crystal  symmetry  system  method  remark  result  expt.
gas-phase reaction Ir(acac)(cod) → Ir(acac) + cod  -  acac: acetylacetonate, cod: 1,5-cyclooctadiene  a collision-limit estimate on CCSD(T)//PBE0-D3(BJ) with Lindemann falloff  not checked against measurements  log10 of the upper limit to the rate constant in s⁻¹ at 300 °C in 100 Pa of N2 -24.3  -
pristine Ru(0001)  -  reaction WCl5 → WCl3* + Cl* + Cl* (in which further bonds part too), slab cell with a surface area of 1.01 nm²  optB88-vdW//r²SCAN+rVV10  r2SCAN+rVV10 missed its lab check on barriers  activation energy from the adsorbed state 0.17 eV; ΔE‡ relative to the separated reactants -4.41 eV  -
pristine Mo(110) surface  -  reaction AlMe2(OiPr) → AlMe(OiPr)* + Me* (dissociative adsorption), lateral cell area of 1.12 nm²  r²SCAN+rVV10  not checked against measurements  energy of reaction, from isolated reactants to product -3.26 eV; product energy referenced to the separated reactants, at the energetically preferred site found -3.45 eV  -
a-SiN:H with 20 at.% H (Si44N62H26 model)  -  reaction Si-N + HF → Si-F + H-N of one molecule with one Si-N bond, at one 1.86 Å bond picked for a low product, with the attacked Si bonded to 4 N, and the leaving N to 3 Si at angles of 120° and 128° to the bond, at the transition state  r²SCAN+rVV10  the glass is a bond-switching model  atoms-in-molecules (AIM) charge on the Si undergoing attack 3.03 e; net Bader charge on the departing N -2.15 e; partial charge (Bader) on the molecule's F -0.80 e; Bader effective charge of the H atom that undergoes transfer 0.58 e  -
one Al atom on free-standing monolayer 1T-ZrS2 with one S vacancy in the upper face  -  at the transition state for passing through  r²SCAN+rVV10  -  E_def of the sheet 1.49 eV  -
gaseous GaMe2(GeH3)  -  name: (germyl)dimethylgallium  ωB97M-V without VV10//ωB97X-D3(BJ)  not checked against measurements  mean static electronic polarizability volume α′ 13.9 Å3  -
ferroelectric LiTaO3  #161  W dopant on a Ta site (W_Ta), atoms exchanged with reservoirs of the pure elements  HSE06  a hybrid suits this metal reservoir poorly; not checked against measurements  energy of defect formation with the Fermi level at the gap centre 2.37 eV; favoured charge state with the Fermi energy at the middle of the band gap 1 e; defect formation energy of the +1 charge state for EF at the valence band edge -0.37 eV; defect formation energy of the 0 charge state for EF at the valence band edge 3.85 eV; defect formation energy of the -1 charge state for EF at the valence band edge 8.36 eV; defect formation energy of the -2 charge state for EF at the valence band edge 13.16 eV  -
Sm-doped monoclinic HfO2 (P21/c) with Sm on 18.8% of cation sites and charge-compensating vacancies on 4.69% of O sites  -  0 GPa, Hf26Sm6O61 quasirandom supercell, single configuration  HSE06 on r²SCAN+rVV10 geometries  not checked against measurements; the polar phase is strongly distorted; 4f levels left out  HOMO offset relative to the polar orthorhombic Pca2_1 phase, with levels aligned at the anions -0.05 eV; lowest unoccupied level relative to that of the polar Pca21 phase, aligned at the anions -0.04 eV  -
Si(100)-(2×1):H with one H per dimer Si  -  ordered monolayer of the alkene C13H24 (Si-H* + R-CH=CH2 → Si-CH2CH2R*, R = undec-10-enyl), 3.38 molecules/nm², 2 per cell  BEEF-vdW on rev-vdW-DF2 geometries  not checked against measurements  SAM formation energy per molecule vs the unfunctionalized surface and gas-phase precursor (negative if exothermic) -1.73 eV  -
MnP-type NiSi(010) / CsCl-type IrAl(110) junction  -  bottom-up sequence, lattice matching 4:9 (surface cells), largest strain 1.9%, in-plane rotation of close-packed rows 9° per successive crystal  r2SCAN  this method missed its lab check; an idealized interface  W_adh for NiSi (bottom)/IrAl (top) 3.14 J m⁻²  -
clean anatase TiO2(101) surface  -  ordered monolayer of the amine C6H7N (R-NH2 → RNH2*, R = phenyl), 3.45 molecules/nm², 2 per cell  BEEF-vdW on rev-vdW-DF2 geometries  not checked against measurements  SAM formation energy per molecule vs the unfunctionalized surface and gas-phase precursor (negative if exothermic) -1.03 eV  -
Sr2Nb5O9  #123  -  r2SCAN  -  lattice constant a 4.150 Å; c 12.039 Å  a = 4.141, c = 12.044 Å (293 K, diffraction)
an O vacancy near the interface of SiO2 on the polar faces of GaN  -  3.6 Å into the amorphous SiO2 from interface 1, the Ga face, (0001), of GaN against SiO2, at a site bonded to 2 Si  HSE06  one site in one model; a nearby site is lower; a lower state of another sort isn't counted; not converged with the cell's size; this method missed its lab check  Et − Ev (+2/0), GaN 2.37 eV; (+2/0) charge transition level below the CBM of GaN 0.84 eV; Fermi level above the amorphous SiO2 VBM at which charge states +2 and 0 have equal formation energy 3.43 eV; trap level (+2/0) below EC of a-SiO2 4.04 eV  -
amorphous In-Ga-Zn oxide (In:Ga:Zn = 10:1:1)  -  In atom (bonded to 6 O; 3.72 Å from the defect) at interstitial H (charge -1; as H on metal; nearest metals In at 1.8 Å, In at 2.1 Å, In at 2.9 Å, In at 2.9 Å and In at 3.2 Å)  r2SCAN  such values missed their lab check, which had only other elements; a learned potential made the glass; usually not the lowest form at this charge  ¹¹⁵In nuclear quadrupole coupling constant (C_Q) -166 MHz; asymmetry parameter η of the electric field gradient tensor 0.09  -
WCl adsorbed on Si-terminated tetragonal WSi2(112)  -  -  RPBE//rev-vdW-DF2  the same calculation in rev-vdW-DF2 missed its lab check  formation energy, ΔE_form, using solid W, HCl gas and H2 gas as references -0.97 eV  -
gas-phase silylation Al(CH3CH(CH3)O)(CH3)2 + Si2H6 → Al(CH3CH(CH3)O)(SiH3)(CH3) + SiH3CH3  -  -  PW6B95-D3(BJ)//ωB97X-D3(BJ)  not checked against measurements  298 K reaction enthalpy -0.8 kJ mol⁻¹  -
the gas-phase dissociation AlCl(OSiH3) → AlCl + SiH3O  -  -  CCSD(T)//ωB97X-D3(BJ)  not checked against measurements  bond dissociation energy D_0 3.75 eV  -
MFM capacitor at V = 0 (film: Pca21 Hf0.5Zr0.5O2 (001), both electrodes: Mo (110))  -  8 cation planes thick, ordered alloy, bcc Mo strained to fit the film, abrupt single-domain model, polarization counted from cubic fluorite, with 1/6 O removed for each outermost cation at its top interface, polarized away from the top interface  RPBE on r²SCAN+rVV10 geometries  not checked against measurements  change in electron barrier height at the top interface relative to the stoichiometric interface 0.06 eV  -
trimethylaluminium on clean Pd(111)  -  molecular adsorbate, areal density 0.95 nm⁻²  rev-vdW-DF2  the same calculation in r2SCAN+rVV10 missed its lab check; partly dissociated, with a bond stretched by over 18%  adsorption energy referenced to half a gas-phase Al2Me6 dimer -1.58 eV  -
the gas-phase reaction MoBr4 → MoBr3 + Br  -  -  a collision-limit estimate on ωB97M-V//PBE0-D3(BJ)  not checked against measurements  log10(k∞,max/s⁻¹) at 200 °C -10.9; log10(k∞,max/s⁻¹) at 300 °C -6.0; log10(k∞,max/s⁻¹) at 400 °C -2.5  -
inward migration of oxygen at the Co/Si-terminated (100) surface of CoSi  -  1.3 O/nm², most stable surface site → most stable subsurface site within the top 2.15 Å  rev-vdW-DF2 + harmonic transition-state theory  not checked against measurements  log₁₀[k(200 °C)/s⁻¹] -19.6; log₁₀[k(300 °C)/s⁻¹] -14.0; log₁₀[k(400 °C)/s⁻¹] -10.0  -
bcc W(100) roughened by a two-layer-high mound of about one monolayer of its own atoms  -  161 Å² surface cell  r2SCAN  not checked against measurements; the bare face reconstructs in this cell  share of surface-reflected electrons that conserve k∥ 0.39; interband reflection probability of electrons 0.42  -
InGaZnO4 in a low-density amorphous state at 5.24 g/cm³  -  Ga atom (with a share of the trapped electrons; neighbours O at 1.86, 1.89 and 1.97 Å; nearest metal Zn at 2.49 Å; 1.37 Å from the defect) at an O vacancy (charge 0; the missing O was bonded to 1 In, 1 Ga and 1 Zn; nearest metals Ga at 1.4 Å, Zn at 1.8 Å, In at 2.2 Å, Zn at 3.0 Å and In at 3.5 Å)  r2SCAN  a learned potential made the glass  number of s electrons gained within the atom's sphere on introducing the defect 0.10  -
cubic Y2O3  Ia-3  F migration by the interstitial mechanism, path: the lowest for long-range travel, charge -1  HSE06  a rival form or path lies close; not checked against measurements  minimum eigenvalue of ΔPij = Pij(saddle) − ⟨Pij(ground state)⟩, averaged over orientations, P being the elastic dipole tensor (positive for expansion) -2.2 eV; middle eigenvalue of ΔP = P_saddle − ⟨P_ground state⟩, with ⟨ ⟩ the average over orientations (positive for lattice expansion) 2.3 eV; largest principal value of the saddle-point elastic dipole tensor relative to the orientationally averaged ground-state dipole tensor (positive for lattice expansion) 7.3 eV  -
molecular O2 interstitial defect in a-In2O3  -  averaged over sites adjacent to voids, EF at the CBM, relative to O2 gas  r2SCAN  a learned potential made the glass; not checked against measurements, and a related check on crystals missed; without dispersion  E_form, charge state 0 0.80 eV; E_form, charge state -1 0.58 eV; E_form, charge state -2 0.56 eV  -
fluorinated monoclinic HfO2(001), with 7.6 bridging F per nm², after replacing 2.8 O per nm² by 2 F each  -  A = 1.05 nm² per surface cell  r²SCAN+rVV10  a rebuilt layer, which a real surface needn't reach; the starting surface has a lower form  mean QTAIM (Bader) atomic charge of added F bonded to 1 Hf -0.68 e; average F–Hf bond length of added F bonded to 1 Hf 1.893 Å  -
alpha-quartz SiO2  P3221  C on Si's site next to P on Si's site, charge 0, spin 1/2, about C1 symmetry, nucleus: O with 1 C at 1.35 Å and 1 Si at 1.62 Å, 1.35 Å from the atom with the most spin  r²SCAN on HSE06 geometries  this charge is never the stable one; in a test radical the isotropic part was over 25% off the all-electron value  a_iso(¹⁷O) -26.6 MHz; axial component of the ¹⁷O hyperfine tensor, (A∥ − A_iso)/2 -16.5 MHz  -
amorphous 3:1:1 indium-gallium-zinc oxide  -  O atom (bonded to 2 In, 1 Ga and 1 Zn; 3.21 Å from the defect) at an O vacancy holding one H (charge +1; as H on metal; the missing O was bonded to 2 In and 2 Zn; nearest metals Zn at 1.8 Å, In at 2.2 Å, Zn at 2.6 Å, In at 3.1 Å and Ga at 3.1 Å)  HSE06 on r²SCAN geometries  such values missed their lab check; a learned potential made the glass  ¹⁷O QCC (C_Q) 3.08 MHz  -
Cl abstraction from adsorbed cyclo[C(CH2CH3)(SiCl)CHCHCHCH] giving adsorbed cyclo[C(CH2CH3)(Si)CHCHCHCH] and adsorbed Cl on Ru/Si-terminated CsCl-type RuSi(110)  -  -  RPBE//rev-vdW-DF2  not checked against measurements  surface reaction energy ΔE, each adsorbate in its own cell 0.85 eV  -
gas-phase dissociation Ni(CO)3(PMe3) → Ni(CO)2(PMe3) + CO  -  -  B2GP-PLYP-D3(BJ)//ωB97X-D3(BJ)  not checked against measurements  bond dissociation energy D_0 1.83 eV  -
Cd-doped GaN (P63mc, 2.08% of Ga sites substituted, 9.2×10²⁰ cm⁻³)  -  neutral dopants arranged periodically, fixed undoped r2SCAN cell, without spin-orbit interaction  LAK on r²SCAN geometries  not checked against measurements  shift of the valence band maximum on doping, referenced to the host atomic cores 0.118 eV; Bloch spectral weight of the VB edge 72 %; cadmium character of the valence band edge 4.5 %; spin splitting at the top of the valence band (E_minority − E_majority) 0.090 eV; ΔE_CBM (doped minus undoped, host cores aligned) 0.031 eV; spectral weight retained by the conduction band edge 99 %  -
polar Pca2₁ ZrO2 containing Lu on 6.25% of cation sites together with compensating O-site vacancies on 1.56% of O sites  -  (001) film, 0% biaxial strain, Zr30Lu2O63 SQS cell, single domain, axis 1 = long axis, axis 3 ∥ P (fluorite reference)  r2SCAN  not checked against measurements  elastic modulus C11 343 GPa; elastic modulus C22 377 GPa; elastic modulus C33 377 GPa; elastic modulus C23 126 GPa; elastic modulus C13 105 GPa; elastic modulus C12 136 GPa  -